formula	symmetry	case	method	remark	net magnetization [μB per atom]	expt.
monoclinic La2CoRu2Ni intermetallic	C2/m, no. 12	constrained to the La2IrRu2Ni lattice	PBEsol	-	0.15	-
tetragonal iron bismuth oxide FeBiO4	I4_1/a, no. 88	under 1.5 GPa pressure	r2SCAN	-	0.50	-
monoclinic lithium manganese oxide Li7Mn5O12	P2/m, no. 10	-3% (100) biaxial strain	r2SCAN	doubtful: the run may have ended in a false, metastable or unconverged electronic or spin state	0.66	-
hexagonal vanadium aluminum oxide VAlO3	P6_3/mmc, no. 194	AFM ↑↑↓↓	LDA	-	0.00	-
monoclinic vanadium tin tantalum sulfide VSnTaS6	Cm, no. 8	-	HSE06+D3(BJ)	-	0.22	-
tetragonal FePt3 intermetallic	I4/mmm, no. 139	+1.5% (001) biaxial strain, out-of-plane dimension fixed	HSE06	-	1.20	unstrained FePt3 (disordered fcc, Fm-3m): saturation moment per atom 1 μB (disordered by cold working, low temperature)
trigonal vanadium hafnium selenide VHf2Se6	P-31m, no. 162	-	BEEF-vdW	-	0.12	-
Co2IrNi	P4/mmm	-	HSE06	-	1.47	-
rhombohedral Rh2CoPtAl4 intermetallic	R-3m, no. 166	-1% (0001) biaxial strain	HISS	-	0.23	-
orthorhombic titanium niobium oxide Ti3NbO8	Cmmm, no. 65	-	HSE06	-	0.08	-
trigonal NaCuCoTeSe	P3m1, no. 156	constrained to the NaCuMnTeSe lattice	SOGGA	-	0.47	-
trigonal Mo2Re2S3Te5	P3m1, no. 156	under 0.5 GPa pressure	r2SCAN	-	0.08	-
orthorhombic Mn4PdPt intermetallic	Amm2, no. 38	constrained to the Mn4PdNi lattice	TASK	-	2.42	-
cubic ScMnPt4 intermetallic	F-43m, no. 216	-	PBEsol	-	0.76	-
orthorhombic titanium chromium nitride Ti3CrN2	Imma, no. 74	-	v2-sregTM	-	0.20	-
hexagonal manganese boride MnB2	P6/mmm, no. 191	uniaxial [0001] strain of +1.2%	mTASK	-	0.00	unstrained MnB2 (AlB2 type, P6/mmm): saturation moment per atom 0.0833 μB (bulk magnetic measurements)
Mn2PtAl3	Pmmm	spins up-down-up-down	PBEsol	-	0.00	-
tetragonal Fe4Co3Pt intermetallic	I4/mmm, no. 139	-	PBEsol	-	2.04	-
tetragonal chromium tin oxide CrSn2O6	P4_2/mnm, no. 136	uniaxial [110] strain of -2.4%	WC	-	0.22	-
hexagonal copper iron oxide CuFeO2	P6_3/mmc, no. 194	ferromagnetic alignment	AM05+U	doubtful: it relaxed to a cell whose proportions differ from the given one's by over 8%	1.25	CuFeO2 (delafossite, rhombohedral, R-3m): saturation moment per atom 1.25 μB (powder, in a saturating field, 8 K, pulsed-field magnetization)
orthorhombic Co2Pd3Fe intermetallic	Pmm2, no. 25	uniaxial [001] strain of -1.5%	PBEsol	-	1.27	-
triclinic vanadium oxide V9O17	P-1, no. 2	-	LDA	-	0.42	-
rhombohedral Au3CoSn3 intermetallic	R-3, no. 148	-	r2SCAN	-	0.22	-
trigonal hafnium titanium vanadium telluride HfTiVTe6	P3m1, no. 156	+1.6% (0001) biaxial strain, out-of-plane dimension fixed	rev-vdW-DF2	-	0.14	-
α-O	C2/m, no. 12	-	LDA	-	1.00	-
rhombohedral copper chromium telluride CuCrTe2	R-3m, no. 166	under 8 GPa pressure	PBEsol	-	0.53	-
orthorhombic MnFe5Co2 intermetallic	Pmmm, no. 47	-	r2SCAN	-	2.52	-
Ba2RuPbS6	P4/mmm	at 2 GPa	HSE06	-	0.31	-
orthorhombic plutonium silicide PuSi	Pnma, no. 62	-	HSE06	-	2.94	saturation moment per atom 0.165 μB (saturation magnetisation)
tetragonal Cs2RuCl5Br	I4mm, no. 107	uniaxial [100] strain of +0.75%	HSE06	-	0.22	-
triclinic tantalum vanadium tin selenide TaVSn2Se8	P-1, no. 2	-	rVV10	-	0.10	-
Rb2CuVCl6	P-3m1	-	HSE06	-	0.20	-